{"formula": "SbS2", "sg": "C2/c", "xc": "PET-MAD-S 1.6 (machine-learned potential)", "cell volume per atom [Å3/atom]": 24}
{"formula": "Zn4InFeO7", "sg": "P6_3/mmc", "xc": "PBE+U", "cell volume per atom [Å3/atom]": 12}
{"formula": "hexagonal zinc telluride", "sg": "P6_3mc", "xc": "PBEsol", "cell volume per atom [Å3/atom]": 28, "measured": "volume = 27.59 Å³/atom (diffraction)"}
{"formula": "K2NaFeF6", "sg": "Fm-3m", "xc": "PBE", "cell volume per atom [Å3/atom]": 15}